SSe3TeZn5 in Imm2; DFT (PBE); compression modulus 55 GPa
AgCl6Cs2Y in Fm-3m; HSE03; calculated min. direct gap 5.428 eV
O5S5Ta4 in P-1; DFT (PBE); DOS near EF (about ±0.4 eV) 0.189 states/eV per atom
AlGa3N3Sb in Pmm2; WC (remark: doubtful: it includes the strain energy of another functional's geometry); E_f -0.3 eV/atom
MgMn3Se4 in P-4m2; DFT-LDA; highest spin moment of any atom 4.397 Bohr magnetons
AgAl4Cu in P4/mmm; SevenNet-l3i5 (machine-learned potential); lowest optical phonon frequency at Γ (imaginary shown as negative) 102.0 cm^-1
ordered Ta0.5Nb0.5W in P2/m; DFT (PBE); DOS near EF (about ±0.4 eV) 0.691 states/eV per atom
S2Se2SnZr, two-dimensional structure; DFT (PBEsol); work function φ 6.2 eV
MnNi2Si in P42/mmc; DFT (PBE) (remark: not the ground state); spin polarization near the Fermi level -30.79 %; highest spin moment of any atom 3.125 Bohr magnetons
AlInPSb in Pmm2, +2.4% uniaxial strain parallel to [001]; DFT (PBEsol) (remark: without LO-TO splitting); ω_max(Γ) 362 cm^-1
BiK2NbO6 in P4/mmm, P = 10 GPa; revPBE; calculated electronic band gap 0.0 eV
HfS2 in P63mc; PBEsol+SOC; calculated electronic band gap 0.8 eV [experiment: HfS2 (P-3m1): band gap = 2.06 eV (an indirect gap, at 20 K, by optical transmittance and thermoreflectance, on a single crystal)]